{"formula": "Zn6TeSe5", "sg": "C2", "xc": "GGA-PBEsol", "median energy of the optical transitions [eV]": 4.067, "energy of mixing from ZnTe and ZnSe in the P6422 structure [meV/atom]": 12.20}
{"formula": "Hf2TiSe2Te4", "case": "As substitutional on Te (next to 3 Hf) in a sheet, 1 in 12", "xc": "r2SCAN meta-GGA", "density of states within about 0.4 eV of the Fermi level [states/eV per atom]": 0.188}
{"formula": "InAl4AsSb4", "sg": "R3m", "xc": "PBEsol0", "computed widest gap near the Fermi level [eV]": 1.221, "computed gap between filled and empty levels [eV]": 1.221}
{"formula": "titanium(II) selenide (TiSe)", "sg": "P-6m2", "xc": "HSE06 hybrid DFT", "density of states within about 0.2 eV of the Fermi level [states/eV per atom]": 0.124}
{"formula": "YWO4", "sg": "Cmmm", "xc": "GGA-PBEsol", "density of states within about 0.2 eV of the Fermi level [states/eV per atom]": 0.424, "shear modulus (Hill average) [GPa]": 71.75, "Young's modulus (Hill average) [GPa]": 191.5, "Poisson's ratio (Hill average)": 0.335, "longitudinal speed of sound in a polycrystal [km/s]": 6.307, "transverse speed of sound in a polycrystal [km/s]": 3.144}
{"formula": "Fe6Pt5Ni", "sg": "Immm", "case": "(001) surface, 5.6 Å film", "xc": "r2SCAN meta-GGA", "surface energy [J/m²]": 2.22}
{"formula": "NpAl2", "sg": "Fd-3m", "expt.": "ordered moment = 1.52 μB (polycrystal, for Np, 237Np Mössbauer hyperfine field)", "xc": "MGGAC", "density of states within about 0.4 eV of the Fermi level [states/eV per atom]": 1.828, "spin polarisation near the Fermi level [%]": 78.34, "largest spin moment on one atom [μB]": 4.086}
{"formula": "MnAl12", "sg": "Im-3", "case": "Ta substituting for Mn, 1 in 4", "xc": "HSE06 hybrid DFT", "density of states within about 0.4 eV of the Fermi level [states/eV per atom]": 0.257}
{"formula": "CdSb2", "sg": "P-3m1", "case": "(0001) surface, 21.9 Å film", "xc": "HSE06 hybrid DFT", "computed band gap [eV]": 0.00}
{"formula": "RbBrF2", "sg": "R-3m", "case": "(11-20) surface, 9.1 Å film", "xc": "HSE12s", "computed band gap [eV]": 4.97}
{"formula": "TaSnSe2", "sg": "P-6m2", "xc": "r2SCAN meta-GGA", "lattice constant a [Å]": 3.437, "lattice constant c [Å]": 9.239}
{"formula": "PtPdNi2", "case": "(11-20) thin film, about 8 Å thick, with Fe for the outermost Pd", "xc": "GGA-PBEsol", "net magnetic moment [μB per atom]": 0.79}
{"formula": "TiSn2PtSe8", "sg": "P1", "case": "neutral Se vacancy (site 7 of 8), 24-atom cell, from the pure elements", "xc": "GAM", "remark": "doubtful: it includes the strain energy of another functional's geometry", "formation energy [eV]": 0.78}
{"formula": "MgZn2S2Te", "sg": "Imm2", "case": "(100)-oriented surface, 8.0 Å film", "xc": "HSE06 hybrid DFT", "computed smallest direct gap [eV]": 2.636}
{"formula": "Pd4Cu3Ga2", "case": "(10-10) thin film, about 7 Å thick (on the ordered crystal's own axes), with Mn for the outermost Cu", "xc": "r2SCAN meta-GGA", "remark": "doubtful", "spin polarisation near the Fermi level [%]": -0.09}
{"formula": "TaW2Mo8", "sg": "C2/m", "case": "(110) surface, 4.1 Å film", "xc": "GGA-PBEsol", "work function [eV]": 4.22}